Computed values

r²SCAN run on ThB₄O₈ (C2/c, #15), evaluated at temperature T = 600 K finished: a-axis κph within one 100 nm crystallite = 3.7 W/(m K), single-grain lattice thermal conductivity κl (b axis, 100 nm grain) = 5.5 W/(m K), intragrain lattice thermal conductivity along c for a grain size of 100 nm = 5.5 W/(m K)
r2SCAN+SOC run on β-bismuth arsenate, conduction-band electrons finished: peak relaxation-time-normalized power factor at 300 K = 14 ×10¹⁰ W/(m K² s), peak relaxation-time-normalized power factor at 600 K = 33 ×10¹⁰ W/(m K² s), peak relaxation-time-normalized power factor at 900 K = 46 ×10¹⁰ W/(m K² s)
r²SCAN run on Nd₃NaGeS₇ (P6₃, #173) finished: atomic volume = 22.3 Å3/atom
r²SCAN run on cerussite (lead carbonate) (remark: without LO-TO splitting) finished: highest phonon wavenumber at q = 0 (without LO–TO splitting) = 1493 cm-1; vs experiment: highest zone-centre phonon 1477 cm⁻¹ (298 K, Raman spectroscopy)
HSE06+SOC run on Pt₃ZnO₆ (Cmmm, #65), conduction-band electrons finished: Seebeck coefficient at 300 K and a carrier concentration of 1e+18 cm⁻³ = -464 uV/K, Seebeck coefficient at 300 K and a carrier concentration of 1e+19 cm⁻³ = -273 uV/K, Seebeck coefficient at 300 K and a carrier concentration of 1e+20 cm⁻³ = -149 uV/K, Seebeck coefficient at 300 K and a carrier concentration of 1e+21 cm⁻³ = -99 uV/K
r²SCAN run on ZrIn3 (I4/mmm) finished: ħΩ_p = 4.5 eV, RMS Fermi speed = 0.73 ×10⁶ m/s, logarithmic average phonon frequency ω_log = 13 meV, coupling-weighted RMS phonon energy = 15 meV, electron-phonon coupling constant λ times mean square phonon energy = 49 meV², median phonon energy weighted by α²F(ω)/ω = 13 meV
r²SCAN run on PdCaP₂O₇ (Imma, #74) (remark: without LO-TO splitting) finished: highest phonon wavenumber at q = 0 (without LO–TO splitting) = 1243 cm-1
r2SCAN+SOC run on Ba2Bi2O5 (P4/mmm) (remark: The undoped crystal's own electrons and holes change the coefficient by 10 μV/K or more up to 10²⁰ per cm³ at 300 K, up to 10²⁰ at 600 K and up to 10²⁰ at 900 K, and the second set's often at heavier doping and lower temperature too. Those values, of which some even have their sign reversed, hang on the overlap, and on giving electrons and holes the same relaxation time. r2SCAN can close a real gap. HSE06 gives these bands no gap) finished: Seebeck coefficient S (undoped, DOS scattering, 300 K) = 3 uV/K, Seebeck coefficient S (undoped, DOS scattering, 600 K) = 6 uV/K, Seebeck coefficient S (undoped, DOS scattering, 900 K) = 10 uV/K
r²SCAN run on PbGeP₂O₈ (C2/c, #15), evaluated at temperature T = 600 K finished: a-axis κph within one 100 nm crystallite = 0.87 W/(m K), single-grain lattice thermal conductivity κl (b axis, 100 nm grain) = 1.4 W/(m K), intragrain lattice thermal conductivity along c for a grain size of 100 nm = 1.1 W/(m K)
r2SCAN+rVV10 run on praseodymium oxybromide (P4/nmm, #129) finished: formation energy from the elements = -3.19 eV atom⁻¹
r2SCAN+SOC run on actinium oxybromide (P4/nmm, #129), hole-type charge carriers finished: Seebeck coefficient at 900 K and a carrier concentration of 1e+18 cm⁻³ = 765 uV/K, Seebeck coefficient at 900 K and a carrier concentration of 1e+19 cm⁻³ = 567 uV/K, Seebeck coefficient at 900 K and a carrier concentration of 1e+20 cm⁻³ = 373 uV/K, Seebeck coefficient at 900 K and a carrier concentration of 1e+21 cm⁻³ = 199 uV/K
r²SCAN run on Na2Si2S5 (Cmcm) finished: formation energy from the elements = -1.07 eV atom⁻¹
r2SCAN+rVV10 run on RhSeF (C2/m, #12) finished: heat capacity per unit mass at constant volume and 298 K = 0.334 J g⁻¹ K⁻¹
r²SCAN run on Ga₃Ca₃SbSi₂O₁₄ (P321, #150) finished: % change in a per 1% change in cell volume = 0.40, percent c-axis strain at 1% volumetric strain = 0.21
r²SCAN run on Sn₄Zr₅ (P6₃/mcm, #193) finished: highest phonon frequency ω_max = 253 cm-1, average phonon wavenumber = 145 cm-1, Debye temp. (from avg. phonon frequency) = 278 K, widest gap in the phonon density of states = 0 cm-1, ZPE = 26.9 meV per atom, heat capacity per unit mass at constant volume and 298 K = 0.231 J g⁻¹ K⁻¹
PBEsol+U run on WCuO₃F₂ (P2₁/m, #11) finished: high-frequency dielectric constant = 3.98, ionic dielectric constant = 9.90, refraction index = 1.99, n_max − n_min = 0.226, normal-incidence reflectivity from ε∞ = 0.110, electronic polarizability = 10.7 Å³ per formula unit
r²SCAN run on SnGaCuS₄ (I-4, #82) finished: elastic stiffness C16 = 1.0 GPa
r2SCAN+U run on Ba2YWO6 (P42/m) finished: F_vib(50 K) = 52 meV per atom, F_vib(100 K) = 49 meV per atom, F_vib(200 K) = 35 meV per atom, F_vib(298 K) = 12 meV per atom, F_vib(600 K) = -97 meV per atom, F_vib(1000 K) = -298 meV per atom
r2SCAN+U run on BaCo₂P₂O₈ (R-3, #148) finished: pressure coefficient of the highest-frequency mode = 6.4 cm-1/GPa, Grüneisen parameter of the highest-frequency mode = 0.37, minimum phonon Gruneisen parameter with a low-frequency cutoff of 50 cm-1 = 0.0, bulk modulus = 68 GPa
r²SCAN run on TcRuLi₄O₆ (C2, #5) finished: Li root mean square displacement (1D RMSD) at 298 K = 0.126 angstrom, Ru root mean square displacement (1D RMSD) at 298 K = 0.057 angstrom, Tc root mean square displacement (1D RMSD) at 298 K = 0.058 angstrom, O root mean square displacement (1D RMSD) at 298 K = 0.074 angstrom
r2SCAN and HSE06 run on Gd2HfO5 (Cmcm) finished: highest longitudinal-optic (LO) polar mode frequency = 758 cm-1
r2SCAN+U run on NiSb₂O₄ (P4₂/mbc, #135) finished: F_vib(50 K) = 59 meV per atom, F_vib(100 K) = 57 meV per atom, F_vib(200 K) = 45 meV per atom, F_vib(298 K) = 24 meV per atom, F_vib(600 K) = -75 meV per atom, F_vib(1000 K) = -262 meV per atom
r²SCAN run on MnYSr₂S₅ (Cmc2₁, #36), evaluated at temperature T = 600 K finished: median group velocity of heat-carrying phonons along the direction of highest thermal conductivity = 1.9 km/s, median τph (heat carriers, highest-κ direction) = 1.7 ps
r2SCAN+U+rVV10 run on cobalt(II) fluorosulfate (P-3, #147) finished: E above hull = 0.0 meV per atom, density = 3.01 g/cm³
r²SCAN run on α-zinc phosphate finished: nearest-neighbour P–O distance = 1.52 angstrom, nearest-neighbour Zn–O distance = 1.89 angstrom
r²SCAN run on HgCu₂GeTe₂S₂ (Fmm2, #42) finished: formation energy from the elements = -0.21 eV atom⁻¹
r2SCAN+rVV10 run on Ga₂BaTe₂Se₂ (Cccm, #66) finished: Ba root mean square displacement (1D RMSD) at 0 K = 0.044 angstrom, Ga root mean square displacement (1D RMSD) at 0 K = 0.046 angstrom, Te root mean square displacement (1D RMSD) at 0 K = 0.042 angstrom, Se root mean square displacement (1D RMSD) at 0 K = 0.047 angstrom
r2SCAN+rVV10 run on Zn2TeSe (Cm), at 300 K finished: cubic force at classical thermal amplitudes (% of harmonic) = 21, 4ph percentage of the scattering rate of heat-carrying modes = 15, 100 × κC/(κP + κC) = 1
HSE06+SOC run on C₂H₁₀Ce₂F₁₀N₂ (C2/c, #15), conduction-band electrons (remark: The electrons are so heavy that they may hop rather than move in bands, which the calculation assumes) finished: Seebeck coefficient at 300 K and a carrier concentration of 1e+18 cm⁻³ = -827 uV/K, Seebeck coefficient at 300 K and a carrier concentration of 1e+19 cm⁻³ = -628 uV/K, Seebeck coefficient at 300 K and a carrier concentration of 1e+20 cm⁻³ = -430 uV/K, Seebeck coefficient at 300 K and a carrier concentration of 1e+21 cm⁻³ = -230 uV/K
r²SCAN run on PtLaSbO₆ (P312, #149) finished: pressure coefficient of the highest-frequency mode = 5.2 cm-1/GPa, Grüneisen parameter of the highest-frequency mode = 1.11, minimum phonon Gruneisen parameter with a low-frequency cutoff of 50 cm-1 = -0.5, bulk modulus = 145 GPa
r2SCAN+U+rVV10 run on LiCrBr4 (P2/m) finished: rms displacement u_rms of Br along [100] at T = 298 K = 0.124 angstrom, root-mean-square displacement of bromine atoms along b at 298 K = 0.111 angstrom, u_rms of Br along c at 298 K = 0.119 angstrom
r2SCAN and r2SCAN+rVV10 run on Tm₂PbSe₄ (Pnma, #62) finished: static k value = 46.3